Simulation summary

With HSE12, we obtain for tritin tetroxide in #14 a calculated width of the largest electronic gap close to EF of 2.718 eV and a calculated electronic gap between occupied and empty levels of 2.718 eV. Experiment gives Sn3O4 (P21/c) a band gap of 2.46 eV (powder, nanostructure, UV-vis diffuse reflectance).

With r2SCAN, we obtain for a neutral Nb-site vacancy (site 3 of 4) in TiNb₁₅ in #221 (32-site supercell, μ_Ti at the Ti-rich limit) a formation enthalpy of 2.5 eV.

With r2SCAN, we obtain for a neutral Zr-site vacancy (site 2 of 2) in YHf₂Zr₃N₆ in #2 (36 atoms per supercell) an avg. 1NN radial relaxation around the defect (+ outward, − inward) of 0.096 Å and a largest host-atom relaxation distance of 0.163 Å.

Calculations on a neutral Ga-site vacancy (site 3 of 3) in Ga₃AlN₃P in #6 (32 atoms per supercell) with PBEsol (remark: doubtful: the moment doesn't fit the electron count, so bands are partly filled on this k-mesh) yield a net magnetic moment of the simulation cell (spin only) of 0.778 μ_B and a largest local spin magnetic moment μ_spin of 0.211 μ_B.

With PBEsol, we obtain for the (100) surface of MgYSc in P4/nmm (8.4 Å film) a vacuum work function of 3.2 eV.

Calculations on neutral Mg on the Sc site in SrMg₂ScAu₄ in #166 (32 atoms per supercell) with r2SCAN yield a density of states N(E) averaged over approximately EF ± 0.4 eV of 0.478 states/eV per atom.

Calculations on Fe on the Ru site (site 1 of 2) in Ba₄Ru₃O₁₀ in #64 (1/6 substitution) with r²SCAN+rVV10 yield a density of states N(E) averaged over approximately EF ± 0.4 eV of 0.250 states/eV per atom, a spin polarization near the Fermi level of -72.96 %, a net magnetic moment of the simulation cell (spin only) of 9.999 μ_B and a largest local spin magnetic moment μ_spin of 1.375 μ_B.

With HSE06, we obtain for the (010) surface of Cs2BaCd2Te4 in C2/m (9.4 Å film) a calculated minimum vertical band gap of 1.782 eV.

Calculations on the (101) La₄YIn₅ surface in #123 (t_film = 11.2 Å) with PBEsol yield a surface formation energy of 1.2 J/m2.

Calculations on Mn on the In site in wolframite-type indium vanadate (1/4 substitution) with HSE06 yield a calculated width of the largest electronic gap close to EF of 1.978 eV, a calculated electronic gap between occupied and empty levels of 1.978 eV, a net magnetic moment of the simulation cell (spin only) of 4 μ_B and a largest local spin magnetic moment μ_spin of 3.523 μ_B.

With LDA, we obtain for CoRuPt₂Ni₆Al₆ in #44 (remark: doubtful: it includes the strain energy of another functional's geometry) a formation energy of -0.6 eV per atom.

Calculations on the (001) NaFeGe₂O₆ pyroxene surface (t_film = 10.5 Å) with r²SCAN+rVV10 (remark: not the ground state) yield a surface formation energy of 1.4 J/m2.

With r2SCAN, we obtain for a neutral N-site vacancy (5-fold site) in Zr₂N₂O in #12 (30 atoms per supercell) a calculated width of the largest electronic gap close to EF of 1.135 eV and a calculated electronic gap between occupied and empty levels of 0.000 eV.

With MS1, we obtain for the (110) FrCdI₃ surface in #12 (t_film = 17.4 Å) a conduction band minimum below the vacuum level of 2.8 eV.

With PBEsol, we obtain for N on the O site (next to 2 Al and 1 V) in aluminum vanadate in #30 (1/16 substitution) a substitution energy E_sub of 4.8 eV.

Calculations on Br substituting for Se (site 1 of 3) in TaSn2S3Se3 in P3m1 (8.33% Br) with rVV10 yield a density of states N(E) averaged over approximately EF ± 0.4 eV of 0.386 states/eV per atom.

Calculations on the (110) HfNb₂CN₂ surface in #107 (t_film = 8.9 Å) with r2SCAN yield an average nearest-neighbor distance ⟨dNN⟩ of 2.164 Å, an extent of the slab's atomic coordinates along the surface normal of 7.006 Å and a closest atom–atom distance of 2.103 Å.

With PBEsol, we obtain for ZnNbF₆ in #149 a density of states N(E) averaged over approximately EF ± 0.2 eV of 1.523 states/eV per atom, a G_Hill of 22.51 GPa, an E_Hill of 58.36 GPa, an elastic stiffness coefficient c11 of 61.49 GPa, an elastic stiffness coefficient c12 of 31.52 GPa and an elastic stiffness coefficient c13 of 39.56 GPa.

With PBEsol, we obtain for CsSr₂O₆I in #146 (remark: doubtful: two programs disagree under PBEsol) a conduction-band effective mass of 0.63 m_e.

With PBEsol+DMFT, we obtain for the (101̄1) Co₂Al₃ surface in #166 (t_film = 9.4 Å) a long-time d-shell moment in the paramagnet (maximum over sites) of 1.217 μ_B, a largest instantaneous d-shell moment m_inst of 1.693 μ_B and an effective mass enhancement of 2.367.

With PBEsol+DMFT, we obtain for CaNi₂Al₂ in #69 a long-time d-shell moment in the paramagnet (maximum over sites) of 0.042 μ_B, a largest instantaneous d-shell moment m_inst of 0.939 μ_B and an effective mass enhancement of 1.134.

With HSEsol, we obtain for the (10-10) surface of PdNi2Au3Sn6 in P-3m1 (10.7 Å film) a density of states N(E) averaged over approximately EF ± 0.2 eV of 0.393 states/eV per atom.

With PET-OMAD-S (machine-learned potential), we obtain for La₃Pd₂Au₃ in #63 a wavenumber of the lowest-lying optical phonon at the Brillouin zone centre (negative if imaginary) of 26.82 1/cm.

With r2SCAN, we obtain for Sb on the Pt site in a sheet of PtSe₄ (1/4 substitution) a vacuum work function of 5.0 eV.

Calculations on Co₄NiCu in #156 with MACE-MPA-0 (machine-learned potential) yield an elastic stiffness coefficient c44 of 64.93 GPa, a Poisson's ratio νH in the Hill approximation of 0.309, a polycrystalline longitudinal elastic wave velocity vl of 5.769 km/s, a polycrystalline shear wave velocity of 3.030 km/s and a Debye temperature from elastic constants of 452.6 K.

Calculations on the (100) bismuth oxysulfide surface in #58 (t_film = 5.7 Å) with SOGGA yield a conduction band minimum below the vacuum level of 3.9 eV.

Calculations on the (001) Sc₂ZrN₃ surface in #71 (t_film = 14.3 Å) with MS-B86bl (remark: doubtful: it includes the strain energy of another functional's geometry) yield a surface formation energy of 2.6 J/m2.

Calculations on the (100) NbGeAs surface in #129 (t_film = 8.9 Å) with LDA (remark: doubtful: it includes the strain energy of another functional's geometry) yield a surface formation energy of 1.8 J/m2.

With PBEsol, we obtain for the (11-20) surface of KCrSeTe in R3m (3.9 Å film) a largest local spin magnetic moment μ_spin of 2.914 μ_B.

With HSE06+D3(BJ), we obtain for an atomically thin sheet of Te₂SeO₇ in #31 (1 layer thick) an IP of 9.1 eV.

With PBEsol, we obtain for the (010) surface of InAlBSb3 in Cm (4.2 Å film) a surface formation energy of 0.5 J/m2.

Calculations on In3Ga2N5 in Imm2 with HISS yield a calculated width of the largest electronic gap close to EF of 1.925 eV and a calculated electronic gap between occupied and empty levels of 1.925 eV.